r2SCAN gives Pb substituting for Sb in Ni3Sb (Pm-3n) (1 in 8) a lattice parameter along the a axis of 4.692 Å, a mean dopant-site bond length (CN = 12) of 2.699 Å and a relative change in volume per atom of 0.914 %.
HSE06 predicts that Se substituting for O (next to 2 Al and 1 Ti) in beta-Al2TiO5 (Cmcm) (1 in 30) has a lattice parameter along the a axis of 3.465 Å, a cell length b of 9.650 Å, a unit-cell parameter c of 10.21 Å, a mean dopant-site bond length (CN = 3) of 2.353 Å and a relative change in volume per atom of 5.448 %.
r2SCAN gives substitutional Mg on the Ag site (Mg_Ag) in LaAu10Ag2 (P-1) (substituted fraction x = 1/4) a lattice parameter along the a axis of 5.565 Å, a cell length b of 7.224 Å, a unit-cell parameter c of 7.278 Å, a mean dopant-site bond length (CN = 10) of 2.768 Å and a relative change in volume per atom of -0.127 %.
r2SCAN predicts that Al4Zr2C5 (R-3m) has a lattice parameter along the a axis of 3.342 Å and a unit-cell parameter c of 41.02 Å.
PBEsol gives RhCo4Ga5 (P4/mmm) a lattice parameter along the a axis of 2.885 Å, a unit-cell parameter c of 14.25 Å, a calculated density of 9.621 g/cm³, a mean nearest-neighbour (NN) spacing of 2.475 Å and a shortest nearest-neighbor distance of 2.459 Å.
HSE06 predicts that MgPb2S2Se (P3m1) has a lattice parameter along the a axis of 4.080 Å, a unit-cell parameter c of 10.18 Å, a calculated density of 6.579 g/cm³, a mean nearest-neighbour (NN) spacing of 2.836 Å and a shortest nearest-neighbor distance of 2.688 Å.
r2SCAN predicts that substitutional Fe on the Al site (Fe_Al) in Nb4AlC3 (P63/mmc) (Fe doping level: 25%) has a lattice parameter along the a axis of 3.141 Å, a unit-cell parameter c of 24.19 Å, a mean dopant-site bond length (CN = 12) of 2.977 Å and a relative change in volume per atom of -0.442 %.
HSE06 gives Sr3In2P4 (Pnnm) a lattice parameter along the a axis of 6.941 Å, a cell length b of 16.30 Å, a unit-cell parameter c of 4.294 Å, a calculated density of 4.214 g/cm³, a mean nearest-neighbour (NN) spacing of 2.745 Å and a shortest nearest-neighbor distance of 2.577 Å. As measured, Sr3In2P4 (Pnnm) has a = 6.828 Å (crystal structure determination, on the paper's own axes) and a density of 4.28 g/cm³ (orthorhombic, X-ray density).
r2SCAN predicts that substitutional Zn on the As site (Zn_As) (9-fold site) in CaPd6As4 (P-6m2) (substituted fraction x = 1/12) has a lattice parameter along the a axis of 7.417 Å, a unit-cell parameter c of 3.874 Å, a mean dopant-site bond length (CN = 9) of 2.649 Å and a relative change in volume per atom of -0.789 %.
r2SCAN gives Pd3Ni4Ge4 (Imm2) a lattice parameter along the a axis of 3.805 Å, a cell length b of 10.84 Å and a unit-cell parameter c of 7.158 Å.
r2SCAN predicts that Zr2Sn (Pnma) has a lattice parameter along the a axis of 6.002 Å, a cell length b of 4.841 Å, a unit-cell parameter c of 9.225 Å, a calculated density of 7.462 g/cm³, a mean nearest-neighbour (NN) spacing of 3.007 Å and a shortest nearest-neighbor distance of 3.003 Å.
r2SCAN gives substitutional Ag on the Mg site (Ag_Mg) in chalcopyrite magnesium silicon phosphide (substituted fraction x = 1/10) a lattice parameter along the a axis of 5.733 Å, a unit-cell parameter c of 10.10 Å, a mean dopant-site bond length (CN = 4) of 2.509 Å and a relative change in volume per atom of -0.487 %.